When Ga2ZnGeN4 (space group I-42m) is calculated with M11, the theoretical min. direct gap is 8.458 eV. In experiments on Ga2ZnGeN4 (alloy, P63mc), the band gap is 3.02 eV. We ran mBJ on YCa3NP2 (space group Immm) (+0.75% [001] uniaxial strain) and found that its theoretical min. direct gap is 1.475 eV. When VAgO3 (space group R-3) is calculated with revTPSS, the theoretical min. direct gap is 1.488 eV. When NbCa2N3 (space group C2/c) (biaxially strained by -3% in the (010) plane) is calculated with rSCAN, the theoretical min. direct gap is 2.620 eV. We ran r²SCAN on Mg4Ba4AsP3O2 (space group Amm2) (biaxially strained by -3% in the (010) plane) and found that its theoretical min. direct gap is 0.444 eV. When Zn3Cd2MgS6 (space group P3m1) (biaxially strained by -1% in the (11-20) plane) is calculated with evGW@r2SCAN, the theoretical min. direct gap is 3.082 eV. When Sr2CN2H2 (space group P-3m1) is calculated with HSE, the theoretical min. direct gap is 4.787 eV, the harmonic mean of the directional hole effective masses is 1.276 m_0, the G_VRH is 17.83 GPa, the E_VRH is 47.57 GPa, the single-crystal elastic constant C11 is 77.85 GPa and the single-crystal elastic constant C12 is 26.21 GPa. We ran HSE06+D3 on C26H12F2N2O4 (space group P21/c) (pressure: 2 GPa) and found that its theoretical min. direct gap is 2.313 eV.